First-principles data

## TiHfCa2N4 (Pmm2)
HSE06 results
theoretical bandgap energy: 2.12 eV

## RhK3H4F10 (P-1)
HSE06 results
theoretical bandgap energy: 4.46 eV

## BiBaPo3 (P4/nmm)
r2SCAN+rVV10 results
theoretical bandgap energy: 0.00 eV

## Li2SnF6 (lithium hexafluorostannate) (P-31m)
r2SCAN+rVV10 results
theoretical bandgap energy: 6.33 eV

## BeMgSiO4 (I-4)
r2SCAN results
theoretical bandgap energy: 5.94 eV

## Ba2NH (R-3m)
r2SCANh results
theoretical bandgap energy: 1.94 eV

## Ir6SrSb4 (P-6m2)
r2SCAN results
theoretical bandgap energy: 0.00 eV

## InTe (C2/m)
HSE06 results
theoretical bandgap energy: 1.03 eV
measured: InTe (tetragonal TlSe-type, I4/mcm): band gap 0.4 eV (77 K, scanning tunnelling spectroscopy)

## LaLiBr4 (I41/a)
r2SCAN+rVV10 results
theoretical bandgap energy: 3.78 eV

## Ca3AsP (R-3), start: r²SCAN
GW (G₀W₀@r2SCAN) results
theoretical bandgap energy: 2.39 eV

## 1T-tantalum ditelluride (P-3m1)
r2SCAN+rVV10 results
theoretical bandgap energy: 0.00 eV
measured: TaTe2 (C2/m): band gap 0 eV (metallic, no gap)

## GaN5O14 (C2)
HSE06 results
theoretical bandgap energy: 3.68 eV

## BiTeI (bismuth telluroiodide) (P3m1)
HSE06 results
theoretical bandgap energy: 1.70 eV
measured: band gap 0.36 eV (trigonal polar layered, optical spectroscopy)

## hexagonal potassium hexafluorogermanate (P63mc)
DD-r2SCANH with spin-orbit coupling results
theoretical bandgap energy: 13.05 eV

## RuAsSe (P21/c)
HSE06 results
theoretical bandgap energy: 1.24 eV

## CuCaICl2 (P-3m1)
r2SCAN+rVV10 results
theoretical bandgap energy: 2.51 eV

## MgCu2-type Ni2Ce
r2SCAN results
theoretical bandgap energy: 0.00 eV
measured: band gap 0 eV (a metal, no gap)

## Au3La (Fm-3m)
r2SCAN results
theoretical bandgap energy: 0.00 eV

## TiBa2PoO6 (Fm-3m)
HSE06 results
theoretical bandgap energy: 3.36 eV

## SrPb(TeO3)2 (P1)
DD-r2SCANH with spin-orbit coupling results
theoretical bandgap energy: 4.83 eV

## AgReZr2 (P4/mmm)
r2SCAN results
theoretical bandgap energy: 0.00 eV

## In2Te3 (indium(III) telluride) (Pmmn)
r2SCAN+rVV10 results
theoretical bandgap energy: 0.34 eV
measured: In2Te3 (sphalerite, high-temperature, F-43m): band gap 1.0 eV (298 K, approximate)

## Cd2SiO4 (I-42m)
HSE06 results
theoretical bandgap energy: 3.40 eV

## Sr(N3)2 (strontium azide) (Ccce)
HSE06 results
theoretical bandgap energy: 4.53 eV